DFT results

When CdSe [Fm-3m] (pressurized to 2 GPa) is calculated with DFT (PBEsol), the elastic constant C44 is 25.40 GPa, the Poisson's ratio νH in the Hill approximation is 0.324, the longitudinal wave velocity of the polycrystalline aggregate is 4.130 km/s, the S-wave velocity of the polycrystalline material is 2.107 km/s and the Debye temperature from elastic constants is 251.6 K. Measurements on CdSe (P63mc) at ambient pressure find a Poisson's ratio of 0.38 (polycrystal, 295 K, from pulse-echo speeds of sound), a longitudinal speed of sound of 3.63 km/s, a transverse speed of sound of 1.54 km/s (300 K) and a Debye temperature of 181 K.
When MoPtO₄ [I4₁md] is calculated with MACE-MPA-0 (machine-learned potential), the elastic constant C44 is 76.60 GPa, the Poisson's ratio νH in the Hill approximation is 0.347, the longitudinal wave velocity of the polycrystalline aggregate is 5.960 km/s, the S-wave velocity of the polycrystalline material is 2.886 km/s and the Debye temperature from elastic constants is 425.6 K.
We ran MACE-MPA-0 (machine-learned potential) on EuLaZn₃In [P3m1] and found that its elastic constant C44 is 27.43 GPa, its Poisson's ratio νH in the Hill approximation is 0.230, its longitudinal wave velocity of the polycrystalline aggregate is 3.324 km/s, its S-wave velocity of the polycrystalline material is 1.968 km/s and its Debye temperature from elastic constants is 223.5 K.
We ran MACE-MPA-0 (machine-learned potential) on HfCu [P4/nmm] and found that its elastic constant C44 is 63.67 GPa, its Poisson's ratio νH in the Hill approximation is 0.312, its longitudinal wave velocity of the polycrystalline aggregate is 4.180 km/s, its S-wave velocity of the polycrystalline material is 2.185 km/s and its Debye temperature from elastic constants is 283.9 K.
We ran PET-OMAD-S (machine-learned potential) on Mo₅NbRh₂ [P-4m2] and found that its elastic constant C44 is 60.45 GPa, its Poisson's ratio νH in the Hill approximation is 0.345, its longitudinal wave velocity of the polycrystalline aggregate is 5.836 km/s, its S-wave velocity of the polycrystalline material is 2.841 km/s and its Debye temperature from elastic constants is 383.5 K.
We ran MACE-MPA-0 (machine-learned potential) on Ru2Al2Ge [P-3m1] and found that its elastic constant C44 is 75.35 GPa, its Poisson's ratio νH in the Hill approximation is 0.307, its longitudinal wave velocity of the polycrystalline aggregate is 5.928 km/s, its S-wave velocity of the polycrystalline material is 3.129 km/s and its Debye temperature from elastic constants is 414.8 K.
We ran HISS on RuNiMgGa [F-43m] and found that its elastic constant C44 is 112.8 GPa, its Poisson's ratio νH in the Hill approximation is 0.252, its longitudinal wave velocity of the polycrystalline aggregate is 6.094 km/s, its S-wave velocity of the polycrystalline material is 3.508 km/s and its Debye temperature from elastic constants is 493.0 K.
When Pb2SnSTe2 [P-3m1] is calculated with PET-OMat-S (machine-learned potential), the elastic constant C44 is 35.63 GPa, the Poisson's ratio νH in the Hill approximation is 0.285, the longitudinal wave velocity of the polycrystalline aggregate is 3.118 km/s, the S-wave velocity of the polycrystalline material is 1.709 km/s and the Debye temperature from elastic constants is 179.3 K.
When Ta₆As₅P [P-62m] is calculated with MACE-MPA-0 (machine-learned potential), the elastic constant C44 is 159.9 GPa, the Poisson's ratio νH in the Hill approximation is 0.270, the longitudinal wave velocity of the polycrystalline aggregate is 5.568 km/s, the S-wave velocity of the polycrystalline material is 3.123 km/s and the Debye temperature from elastic constants is 402.6 K.
We ran DFT (PBEsol) on MgLaAgIn [F-43m] and found that its elastic constant C44 is 26.13 GPa, its Poisson's ratio νH in the Hill approximation is 0.345, its longitudinal wave velocity of the polycrystalline aggregate is 3.637 km/s, its S-wave velocity of the polycrystalline material is 1.769 km/s and its Debye temperature from elastic constants is 205.0 K.
When Au₂Ni₃Sn₂ [R-3m] is calculated with MACE-MPA-0 (machine-learned potential), the elastic constant C44 is 20.50 GPa, the Poisson's ratio νH in the Hill approximation is 0.390, the longitudinal wave velocity of the polycrystalline aggregate is 3.756 km/s, the S-wave velocity of the polycrystalline material is 1.597 km/s and the Debye temperature from elastic constants is 212.1 K.
When TlGa₃Al₂Sb₆ [P3m1] is calculated with SevenNet-0 (machine-learned potential), the elastic constant C44 is 12.26 GPa, the Poisson's ratio νH in the Hill approximation is 0.357, the longitudinal wave velocity of the polycrystalline aggregate is 3.391 km/s, the S-wave velocity of the polycrystalline material is 1.601 km/s and the Debye temperature from elastic constants is 169.7 K.
When YCuS2 [P-421m] is calculated with PET-OMAD-S (machine-learned potential), the elastic constant C44 is 26.10 GPa, the Poisson's ratio νH in the Hill approximation is 0.334, the longitudinal wave velocity of the polycrystalline aggregate is 5.197 km/s, the S-wave velocity of the polycrystalline material is 2.592 km/s and the Debye temperature from elastic constants is 320.0 K.
When SrIrAs [P6₃/mmc] is calculated with PET-OMat-S (machine-learned potential), the elastic constant C44 is 25.41 GPa, the Poisson's ratio νH in the Hill approximation is 0.351, the longitudinal wave velocity of the polycrystalline aggregate is 3.736 km/s, the S-wave velocity of the polycrystalline material is 1.791 km/s and the Debye temperature from elastic constants is 208.1 K.
When CoNiZn₂ [P4/mmm] is calculated with hybrid DFT (HSE06), the elastic constant C44 is 101.9 GPa and the largest on-site spin moment is 1.882 Bohr magnetons.
When PtCu₂Al [F-43m] is calculated with HSE12s, the elastic constant C44 is 88.42 GPa and the Poisson's ratio νH in the Hill approximation is 0.411.
When Cs₂MgSiTe₄ [I-42m] is calculated with PET-OMat-S (machine-learned potential), the elastic constant C44 is 5.21 GPa, the Poisson's ratio νH in the Hill approximation is 0.295, the longitudinal wave velocity of the polycrystalline aggregate is 2.381 km/s, the S-wave velocity of the polycrystalline material is 1.284 km/s and the Debye temperature from elastic constants is 124.9 K.
We ran SevenNet-l3i5 (machine-learned potential) on CdGaSbSe [R3m] and found that its elastic constant C44 is 14.44 GPa, its Poisson's ratio νH in the Hill approximation is 0.317, its longitudinal wave velocity of the polycrystalline aggregate is 3.338 km/s, its S-wave velocity of the polycrystalline material is 1.729 km/s and its Debye temperature from elastic constants is 185.7 K.
We ran MACE-MPA-0 (machine-learned potential) on SrSn₅ [P6/mmm] and found that its elastic constant C44 is 16.82 GPa, its Poisson's ratio νH in the Hill approximation is 0.322, its longitudinal wave velocity of the polycrystalline aggregate is 2.943 km/s, its S-wave velocity of the polycrystalline material is 1.507 km/s and its Debye temperature from elastic constants is 163.7 K.
When Mg₂AgInS₄ [I-42m] is calculated with MACE-MPA-0 (machine-learned potential), the elastic constant C44 is 25.86 GPa, the Poisson's ratio νH in the Hill approximation is 0.365, the longitudinal wave velocity of the polycrystalline aggregate is 4.629 km/s, the S-wave velocity of the polycrystalline material is 2.133 km/s and the Debye temperature from elastic constants is 247.2 K.
When NiCu₂Al [P4/mmm] is calculated with EAM (force field), the elastic constant C44 is 38.59 GPa and the Poisson's ratio νH in the Hill approximation is 0.377.
We ran DFT-LDA on half-Heusler TiNiSi and found that its elastic constant C44 is 113.9 GPa, its Poisson's ratio νH in the Hill approximation is 0.258, its longitudinal wave velocity of the polycrystalline aggregate is 7.707 km/s, its S-wave velocity of the polycrystalline material is 4.400 km/s and its Debye temperature from elastic constants is 609.3 K.
When ZrTa₅Pt₂ [P-4m2] is calculated with EAM (force field), the elastic constant C44 is 33.58 GPa, the Poisson's ratio νH in the Hill approximation is 0.366, the longitudinal wave velocity of the polycrystalline aggregate is 3.956 km/s, the S-wave velocity of the polycrystalline material is 1.819 km/s and the Debye temperature from elastic constants is 230.2 K.
When Ru5Pt3 [P-6m2] is calculated with PET-OMAD-S (machine-learned potential), the elastic constant C44 is 45.21 GPa, the Poisson's ratio νH in the Hill approximation is 0.358, the longitudinal wave velocity of the polycrystalline aggregate is 5.107 km/s, the S-wave velocity of the polycrystalline material is 2.404 km/s and the Debye temperature from elastic constants is 334.6 K.
We ran SevenNet-0 (machine-learned potential) on Mn₃FeAl₄ [P4/mmm] and found that its elastic constant C44 is 101.0 GPa, its Poisson's ratio νH in the Hill approximation is 0.315, its longitudinal wave velocity of the polycrystalline aggregate is 6.443 km/s, its S-wave velocity of the polycrystalline material is 3.349 km/s and its Debye temperature from elastic constants is 481.6 K.
We ran MACE-MPA-0+D3(BJ) (machine-learned potential) on SrAl2S4 [I422] and found that its elastic constant C44 is 30.89 GPa, its Poisson's ratio νH in the Hill approximation is 0.246, its longitudinal wave velocity of the polycrystalline aggregate is 5.364 km/s, its S-wave velocity of the polycrystalline material is 3.111 km/s and its Debye temperature from elastic constants is 362.3 K.
We ran PET-OMAD-S (machine-learned potential) on BaPd₅ [P6/mmm] and found that its elastic constant C44 is 59.62 GPa, its Poisson's ratio νH in the Hill approximation is 0.322, its longitudinal wave velocity of the polycrystalline aggregate is 4.234 km/s, its S-wave velocity of the polycrystalline material is 2.172 km/s and its Debye temperature from elastic constants is 272.5 K.
We ran SevenNet-0 (machine-learned potential) on TaMo₄CN₄ [P3m1] and found that its elastic constant C44 is 93.31 GPa, its Poisson's ratio νH in the Hill approximation is 0.348, its longitudinal wave velocity of the polycrystalline aggregate is 6.949 km/s, its S-wave velocity of the polycrystalline material is 3.354 km/s and its Debye temperature from elastic constants is 513.1 K.
When PtPdAgAl [P4mm] is calculated with PET-OMat-S (machine-learned potential), the elastic constant C44 is 61.37 GPa, the Poisson's ratio νH in the Hill approximation is 0.336, the longitudinal wave velocity of the polycrystalline aggregate is 4.244 km/s, the S-wave velocity of the polycrystalline material is 2.107 km/s and the Debye temperature from elastic constants is 282.4 K.
When MgBeSn₂As₄ [I-4] is calculated with PET-OMAD-S (machine-learned potential), the elastic constant C44 is 34.14 GPa, the Poisson's ratio νH in the Hill approximation is 0.296, the longitudinal wave velocity of the polycrystalline aggregate is 4.326 km/s, the S-wave velocity of the polycrystalline material is 2.328 km/s and the Debye temperature from elastic constants is 266.2 K.
When ScRhCuMg [F-43m] is calculated with DFT (PBEsol), the elastic constant C44 is 55.37 GPa, the isotropically averaged Drude plasma energy is 5.723 eV, the mean ρ0 × λ over crystal directions is 8.438 10⁻¹⁶ Ω m², the Poisson's ratio νH in the Hill approximation is 0.357, the longitudinal wave velocity of the polycrystalline aggregate is 5.041 km/s and the S-wave velocity of the polycrystalline material is 2.377 km/s.
We ran PET-OMat-S (machine-learned potential) on ordered GaP₀.₂As₀.₂Sb₀.₆ [R3m] and found that its elastic constant C44 is 27.75 GPa, its Poisson's ratio νH in the Hill approximation is 0.247, its Vickers hardness HV from an empirical formula is 4.672 GPa, its longitudinal wave velocity of the polycrystalline aggregate is 4.264 km/s, its S-wave velocity of the polycrystalline material is 2.473 km/s and its Debye temperature from elastic constants is 272.6 K.